[DFT (LDA)] In3GaSe3S [R3m], +2.4% shear strain between [11-20] and [0001]: theoretical band gap = 0.33 eV
[DFT-HSE06] HfNbS2Te2 [P3m1] (remark: doubtful: it includes the strain energy of another functional's geometry): energy of formation = -1.03 eV per atom
[GFN1-xTB (tight binding)] 1T-titanium(IV) sulfide, -1% uniaxial deformation along [0001] (remark: doubtful: it relaxed to a cell whose proportions differ from the given one's by over 8%): density of states within about 0.2 eV of the Fermi level = 1.705 states/eV per atom, mean Fermi velocity = 0.516 10⁵ m/s, energy relative to the unstrained cell = 0.611 meV/atom, uniaxial stress, positive in tension = -0.685 GPa
[DFT-HSE06] YAuZn2Ge [I4mm, tetragonal]: energy of formation = -0.60 eV per atom
[PET-MAD-S 1.6 (machine-learned potential)] ZrHg2Sb [I-4m2, tetragonal], biaxially strained by -1.6% in the (001) plane: energy relative to the unstrained cell = 4.410 meV/atom, mean in-plane stress, positive in tension = -2.214 GPa
[DFT-r2SCAN] CoNi5 [P4/mmm, tetragonal], biaxially strained by +1.5% in the (001) plane, cell otherwise fixed: net moment = 0.93 μB per atom
[AK13] ZrMnO4 [P2_1/c, monoclinic], under 1.5 GPa: net moment = 0.00 μB per atom
[evGW@r2SCAN] zirconium titanate [I-4m2, tetragonal]: theoretical band gap = 4.86 eV [lab value: ZrTiO4 (alloy, Pbcn): band gap = 3.65 eV (diffuse reflectance at room temperature)]
[SCAN0] CuAgAl2S3Te [Cm] (remark: doubtful: it includes the strain energy of another functional's geometry): energy relative to the P1 order with 67% unlike pairs = 20.77 meV/atom
[revTPSS] Si5C [P2/m, monoclinic], biaxially strained by -1.5% in the (001) plane: density of states within about 0.4 eV of the Fermi level = 0.120 states/eV per atom
[PET-OMAD-S (machine-learned potential)] Na3LiGa4C4 [P-6m2]: volume = 14.6 Å³ per atom
[DFT-r2SCAN] C15 LuNi2, fixed PuNi2 cell: net moment = 0.00 μB per atom
[r2SCAN+D3(BJ)] AlGa3Te3Se [Cm, monoclinic] (remark: doubtful): mean electron mass = 0.33 electron masses
[DFT-r2SCAN] ZrTiVN3 [P3m1, trigonal], biaxially strained by -3% in the (11-20) plane: volume = 9.7 Å³ per atom
[r2SCAN+D3(BJ)] Si2HCl5 [P2_1/c, monoclinic], +3.6% strain along the [001] axis, no transverse cell relaxation (remark: doubtful): mean electron mass = 2.27 electron masses
[r2SCAN-L] FeNi4Cd3 [P4/mmm, tetragonal]: volume = 14.2 Å³ per atom
[DD-RSH-CAM] CsOsF6 [R-3m], +1% uniaxial strain along [1-100]: theoretical band gap = 8.20 eV
[DFT (LDA)] Sn2BiNbO6 [R3, rhombohedral], +4.5% uniaxial deformation along [11-20] (remark: doubtful): mean electron mass = 1.20 electron masses
[DFT-r2SCAN] Nb7Cu [I4/mmm], +5.4% shear strain between [001] and [100]: theoretical band gap = 0.00 eV
[DFT-r2SCAN] LaCoIr [Imma, orthorhombic], under 20 GPa: volume = 15.7 Å³ per atom
[DFT-r2SCAN] TlI-type tin(II) sulfide, biaxially strained by +2% in the (010) plane: lattice constant a = 4.168 Å, lattice constant b = 11.71 Å, lattice constant c = 4.171 Å, density = 4.918 g/cm³, mean distance to the nearest neighbour = 2.555 Å, shortest distance from Sn to its first shell of neighbours = 2.555 Å [lab value: unstrained SnS (herzenbergite, GeS type, Pnma): density = 5.197 g/cm³ (298 K, X-ray diffraction)]
[SevenNet-l3i5 (machine-learned potential)] Sc5Hf3N8 [R-3m, rhombohedral]: volume = 11.6 Å³ per atom
[DFT-r2SCAN] double perovskite La2FeCoO6 [R-3, rhombohedral], -1.5% uniaxial deformation along [0001]: net moment = 0.50 μB per atom
[DFT-r2SCAN] Ru4IrCu3Al8 [Amm2]: volume = 13.2 Å³ per atom